DFT results

beta-SnF2 (P212121), +2% uniaxial strain along [100], other dimensions held by rev-vdW-DF2 → E_strained − E_unstrained -0.254 meV atom⁻¹, uniaxial stress (+ tensile, − compressive) 0.362 GPa
In3GaSe4 (P3m1) by PET-OMAD-S+D3(BJ) (machine-learned potential) → Hill shear modulus 14.98 GPa, Young's modulus E in the Hill approximation 39.47 GPa, elastic stiffness coefficient c11 71.99 GPa, elastic stiffness coefficient c12 28.39 GPa, elastic stiffness coefficient c13 17.72 GPa, elastic stiffness coefficient c33 57.22 GPa
ThRu2 (Fd-3m) by r²SCAN+rVV10 → cell volume per atom 18 Å3/atom [experiment: volume 18.67 Å³/atom (diffraction)]
LaLi2GaO4 (C2/m), at 10 GPa by PBEsol → cell length a 11.21 Å, unit cell dimension b 3.140 Å, c-axis lattice parameter 5.661 Å, ρ 5.302 g/cm^3, mean nearest-neighbour (NN) spacing 1.932 Å